DFT results

| compound | symmetry | lab value | functional | remark | net magnetic moment μ [μB/atom] |
|---|---|---|---|---|---|
| Ti3Al5 | Pmmm | - | r²SCAN | - | 0.00 |
| monoclinic BeCu₈Pt₁₆Lu₇ | No. 8 | - | r²SCAN | - | 0.00 |
| orthorhombic PtMnSi | No. 62 | saturation moment per atom 1 μB (orthorhombic TiNiSi-type, in a saturating field, 2 K, pulsed-field magnetisation up to 600 kOe) | r²SCAN | - | 1.17 |
| hexagonal Nb₃Hf₈RbN₁₂ | No. 187 | - | r²SCAN | - | 0.00 |
| LiSr3AlSb2Se2 | P2/m | - | r²SCANh | - | 0.00 |
| Rb2MgCl4 | I4/mmm | - | r²SCAN+rVV10 | - | 0.00 |
| Sc2Cu2Ag | I4/mmm | - | r²SCAN | - | 0.00 |
| orthorhombic Cu₄Ag₁₃Te₃I₁₅ | No. 25 | - | r²SCAN+rVV10 | - | 0.00 |
| BiTeOF7 | P-1 | - | HSE | - | 0.00 |
| trigonal Al₄Cu₂Ni₃Ge₂ | No. 164 | - | r²SCAN | - | 0.00 |
| Ti5C4O2 | C2/m | - | r²SCAN | - | 0.00 |
| orthorhombic Cu₂Ni₁₀Y₅ | No. 44 | - | r²SCAN | - | 0.00 |
| Hf15Ti7RuWO48 | Cmm2 | - | r²SCAN | - | 0.00 |
| rhombohedral CdCa₂SrO₄ | No. 166 | - | r²SCAN | - | 0.00 |
| Bi3ScO6 | R-3 | - | r²SCAN | - | 0.00 |
| tetragonal SnTiO₃ | - | - | r²SCAN+U | - | 0.00 |
| triclinic Ti₃HfGeSi₇ | No. 2 | - | r²SCAN | - | 0.00 |
| Ba4SiTe2 | I-42d | - | r²SCAN | - | 0.00 |
| Ir6BeGa4Al | P4mm | - | r²SCAN | - | 0.00 |
| Cs2MgBr4 | Pnma | - | r²SCAN+rVV10 | - | 0.00 |
| trigonal VTi₂C₃ | No. 164 | - | r²SCAN | - | 0.00 |
| triclinic Ga₂Nd₂SrO₇ | No. 1 | - | r²SCAN | 4f moments left out | 0.00 |
| rhombohedral CdTeI₆ | No. 146 | - | r²SCAN+rVV10 | - | 0.00 |
| orthorhombic Ti₂LiN₃ | No. 63 | - | HSE | - | 0.00 |
| tetragonal Sn₃In₈Zn₄MoSb₁₆ | No. 115 | - | r²SCAN+rVV10 | - | 0.00 |
| tetragonal CoMn₄GeB₂ | No. 140 | - | revTPSS | - | 1.30 |
| rhombohedral Al₂BiLaO₆ | No. 146 | - | HSEsol | - | 0.00 |
| orthorhombic TiInCuS₃ | No. 63 | - | r²SCAN+rVV10 | - | 0.00 |
| 2H-tungsten disulfide | No. 194 | - | vdW-DF3-opt2 | - | 0.00 |
| Sb4As2Te2Se | P-3m1 | - | r²SCAN+rVV10 | - | 0.00 |
| orthorhombic NbThC₂ | No. 62 | - | r²SCAN | - | 0.00 |
| Zr2Ti2WC5 | C2/m | - | r²SCAN | - | 0.00 |